Sc2Cu3In2 in R-3m
functional: LDA
average DOS within approximately ±0.2 eV of the Fermi level: 0.635 states/eV per atom

Mo4W5 in P-3m1
functional: HSE06
average DOS within approximately ±0.2 eV of the Fermi level: 0.373 states/eV per atom

AlPt in Pm-3m, in the PtCu lattice
functional: r2SCAN
average DOS within approximately ±0.2 eV of the Fermi level: 0.297 states/eV per atom
avg. Fermi velocity vF: 10.96 10⁵ m/s

Ir2HfSc in P4/mmm
functional: MS1
average DOS within approximately ±0.2 eV of the Fermi level: 0.421 states/eV per atom
avg. Fermi velocity vF: 5.321 10⁵ m/s

Hf3AgCu2 in P4/mmm
functional: TM
average DOS within approximately ±0.2 eV of the Fermi level: 1.316 states/eV per atom

ZnNi2Au in I-4m2, in the AuCu2Zn lattice
functional: PBEsol
average DOS within approximately ±0.2 eV of the Fermi level: 1.195 states/eV per atom
avg. Fermi velocity vF: 2.271 10⁵ m/s
max. atomic spin moment ms: 0.000 Bohr magnetons

Pd3W in I4/mmm, at p = 10 GPa
functional: PBEsol
average DOS within approximately ±0.2 eV of the Fermi level: 0.626 states/eV per atom
avg. Fermi velocity vF: 4.083 10⁵ m/s

GaAl in P-6m2
functional: vdW-DF3-opt1
average DOS within approximately ±0.2 eV of the Fermi level: 0.429 states/eV per atom

Mg2Pd3Ga in P-3m1, on the lattice of Mg2Pd3Sn
functional: r2SCAN+SOC
average DOS within approximately ±0.2 eV of the Fermi level: 0.392 states/eV per atom

WRh3Al4 in Pmmm
functional: LDA
average DOS within approximately ±0.2 eV of the Fermi level: 0.359 states/eV per atom

NbTi2Si2 in P4/mbm, +3% [110] uniaxial strain, lateral dimensions fixed
functional: HSE06
average DOS within approximately ±0.2 eV of the Fermi level: 0.347 states/eV per atom
strain energy: 14.42 meV/atom
applied uniaxial stress (σ > 0 for tension): 9.785 GPa

L12 MnNi3 in Pm-3m
functional: LDA
average DOS within approximately ±0.2 eV of the Fermi level: 1.290 states/eV per atom
DOS spin polarization near EF: 24.31 %
max. atomic spin moment ms: 2.781 Bohr magnetons
lab value: ordered moment 3.5 μB (for Mn, neutron diffraction)

Si2Ge3C in Imm2
functional: MS-B86bl
average DOS within approximately ±0.2 eV of the Fermi level: 0.025 states/eV per atom

Ti4GePN2 in P-6m2, on the lattice of V4GePN2
functional: r2SCAN-L
average DOS within approximately ±0.2 eV of the Fermi level: 0.443 states/eV per atom

V5Pd in Cmmm
functional: r2SCAN+SOC
average DOS within approximately ±0.2 eV of the Fermi level: 0.858 states/eV per atom

CuS in Pmmn
functional: HSE12s
average DOS within approximately ±0.2 eV of the Fermi level: 0.728 states/eV per atom
avg. Fermi velocity vF: 4.144 10⁵ m/s

MoHfC in P31m
functional: HSE12
average DOS within approximately ±0.2 eV of the Fermi level: 0.345 states/eV per atom

BiCu3Te4 in C2/m
functional: LDA
average DOS within approximately ±0.2 eV of the Fermi level: 0.410 states/eV per atom

AuY2O2 in I4/mmm
functional: LDA
average DOS within approximately ±0.2 eV of the Fermi level: 0.185 states/eV per atom

PdCuO2 in C2/m, on the lattice of PdAgO2
functional: r2SCAN
average DOS within approximately ±0.2 eV of the Fermi level: 0.286 states/eV per atom

Ti2Hf2C3 in I4/mmm, in the Hf2Mo2C3 lattice
functional: PBEsol
average DOS within approximately ±0.2 eV of the Fermi level: 0.424 states/eV per atom

PtPdSr2 in R3m
functional: WC
average DOS within approximately ±0.2 eV of the Fermi level: 0.677 states/eV per atom
avg. Fermi velocity vF: 2.506 10⁵ m/s
isotropic shear modulus μ (Hill approximation): 8.78 GPa
VRH-averaged elastic modulus E: 24.30 GPa
elastic modulus C11: 86.45 GPa
elastic modulus C12: 53.60 GPa

ZrNi2Cu in I-4m2
functional: LDA
average DOS within approximately ±0.2 eV of the Fermi level: 0.274 states/eV per atom
avg. Fermi velocity vF: 5.758 10⁵ m/s

ZrMo in P4/nmm
functional: r2SCAN
average DOS within approximately ±0.2 eV of the Fermi level: 0.962 states/eV per atom
intraband plasma frequency ωp (isotropic average): 5.192 eV
in-plane Drude plasma frequency: 5.564 eV
c-axis Drude plasma frequency: 4.352 eV
orientationally averaged ρλ figure of merit: 9.200 10⁻¹⁶ Ω m²
in-plane ρ0 × λ (⊥ c): 7.917 10⁻¹⁶ Ω m²

Zr2AgIn in Pmm2
functional: PBEsol
average DOS within approximately ±0.2 eV of the Fermi level: 0.838 states/eV per atom
avg. Fermi velocity vF: 2.755 10⁵ m/s
isotropic shear modulus μ (Hill approximation): 34.37 GPa
VRH-averaged elastic modulus E: 93.29 GPa
intraband plasma frequency ωp (isotropic average): 3.697 eV
orientationally averaged ρλ figure of merit: 13.66 10⁻¹⁶ Ω m²

Ga2Cu2YLa in P-3m1
functional: optB86b-vdW
average DOS within approximately ±0.2 eV of the Fermi level: 0.855 states/eV per atom

Al4N3Sb in Cm
functional: LDA
average DOS within approximately ±0.2 eV of the Fermi level: 0.231 states/eV per atom

Ta in Im-3m
functional: r2SCAN
average DOS within approximately ±0.2 eV of the Fermi level: 1.276 states/eV per atom
avg. Fermi velocity vF: 6.141 10⁵ m/s
intraband plasma frequency ωp (isotropic average): 8.811 eV
orientationally averaged ρλ figure of merit: 4.367 10⁻¹⁶ Ω m²
lab value: plasma energy 7.2 eV (295 K, Drude fit)

ZrLaBa2O6 in C2/m, -2.4% [010] uniaxial strain, lateral dimensions fixed
functional: v2-sregTM
average DOS within approximately ±0.2 eV of the Fermi level: 1.015 states/eV per atom

ZnZr4SiC2 in P-6m2
functional: LDA
average DOS within approximately ±0.2 eV of the Fermi level: 0.585 states/eV per atom

B2 MnNi in Pm-3m
functional: rMS-RPBEl
average DOS within approximately ±0.2 eV of the Fermi level: 0.624 states/eV per atom
avg. Fermi velocity vF: 3.835 10⁵ m/s
DOS spin polarization near EF: -44.45 %
max. atomic spin moment ms: 3.788 Bohr magnetons

InHfTaC in P-6m2
functional: r2SCAN+SOC
average DOS within approximately ±0.2 eV of the Fermi level: 0.306 states/eV per atom